DFT results

Crystal, Space group, System, expt., Method, Remark, Result
LaTa3W3MoS14, P63/m, (0001) surface, -, r2SCAN+rVV10, -, semilocal ionisation energy 3.33 eV; semilocal electron affinity 2.21 eV
FeGa(AsO4)2, C2, -, -, r2SCAN+U, -, density 3.63 g/cm³; energy above competing phases 29 meV/atom
Sr3Ce4O9, C2/m, -, -, r2SCAN, the magnetic order is undecided, largest atomic moment 0.92 μB; magnetisation 0.09 T
Sc-Pd-Al-Sn compound Sc7Pd40AlSn8, I4/mmm, (001) surface plane, -, r2SCAN, -, work function 4.69 eV
Cr-Pt-Ga compound CrPt4Ga2, P2/m, -, -, r2SCAN, -, density 15.61 g/cm³; energy above competing phases 73 meV/atom; cohesive energy 5.07 eV/atom; states at Fermi level 0.40 per eV per atom
ordered In0.8Ga0.2As, I-4, -, -, r2SCAN, -, electronic permittivity by r2SCAN 13.56
hafnium zirconium thallium carbide (Hf2Zr2Tl2C3), P-3m1, (0001) surface plane, -, r2SCAN, -, surface energy 0.47 J/m²
MnP-type NiSi, Pnma, -, density 5.86 g/cm³ (B31 (MnP type)), PBEsol, -, density 6.11 g/cm³; energy above competing phases -41 meV/atom; states at Fermi level 0.25 per eV per atom
SrLaMnAlO6, F-43m, -, -, HSE06, -, calculated least direct gap 3.27 eV
SiO2, P3121, -, "SiO2 (P42/mnm): optical gap 8.75 eV (single crystal, 290 K, optical absorption threshold)", HSE06, -, calculated least direct gap 8.15 eV
NiAs-type IrSb, -, -, -, r2SCAN, -, formation energy -0.23 eV per atom
CsPa3O8, R-3m, -, -, r2SCAN+rVV10, -, density 8.50 g/cm³; cohesive energy 7.32 eV/atom
copper hafnium tantalum oxide (Cu8HfTa7O24), P2, -, -, r2SCAN, -, density 7.01 g/cm³; energy above competing phases 56 meV/atom; cohesive energy 6.33 eV/atom; states at Fermi level 0.30 per eV per atom
Pr-Ga compound Pr5Ga3, Cm, -, Pr5Ga3 (P4/ncc): volume 28.56 Å³/atom (diffraction), r2SCAN, -, volume 29.1 Å³ per atom
RuTeS, Pmn2_1, -, -, r2SCAN+rVV10, -, calculated band gap 0.86 eV
La2MgSiO6, R-3, -, -, r2SCAN+U, -, calculated band gap 4.44 eV
magnesium hafnium beryllium boride (Mg3HfBe2B26), P-1, (001) surface plane, -, "G₀W₀@r2SCAN, with the vacuum from r2SCAN", the crystal distorts in a learned potential, ionisation energy by G0W0 4.73 eV; electron affinity by G0W0 3.56 eV
Na2S2O7, P-1, (100) surface, -, r2SCAN, -, surface energy 0.22 J/m²
Na2La2Ag(BO3)3, Ima2, -, -, HSE06, -, calculated band gap 3.97 eV
Li-Cu-Al compound Li2Cu2Al, R-3m, -, -, r2SCAN, -, volume 12.9 Å³ per atom
Ge34Sb5 (001), P-1, -, -, r2SCAN, -, adsorption energy of whole H2O in r2SCAN -0.56 eV
vanadium molybdenum oxide (V2Mo2O11), P-1, -, -, HSE06, -, calculated band gap 2.36 eV
Cs2C12Te3, Pm, -, -, r2SCAN+rVV10, -, formation energy -0.22 eV per atom
titanium nitride (Ti35N36), P2/m, -, -, r2SCAN, -, volume 9.6 Å³ per atom
yttrium copper iridium oxide (Y7CuIr16O48), P31m, -, -, r2SCAN, -, shear modulus 48 GPa; Young's modulus 130 GPa
NaCu3Mn4O12, Im-3, -, -, r2SCAN, the crystal is unstable, energy to give off O2 -0.84 eV per molecule
calcium lutetium copper sulfide (CaLuCuS3), Pnma, -, -, r2SCAN, -, shear modulus 36 GPa; Young's modulus 92 GPa
potassium iridium arsenide (KIr2As2), I4/mmm, -, -, r2SCAN, -, density 8.80 g/cm³; energy above competing phases -93 meV/atom; cohesive energy 4.70 eV/atom; states at Fermi level 0.25 per eV per atom
CsGa3Th3Te3, P-31m, -, -, r2SCAN+rVV10, -, formation energy -1.10 eV per atom
α-Bi2O2(SeO3), -, -, -, r2SCAN+rVV10, -, shear modulus 25 GPa; Young's modulus 65 GPa
thulium beryllium oxide (Tm2BeO4), Pnma, -, -, r2SCAN, -, volume 12.3 Å³ per atom
BeAl2Si34C36, Cm, -, -, r2SCAN, -, calculated band gap 2.44 eV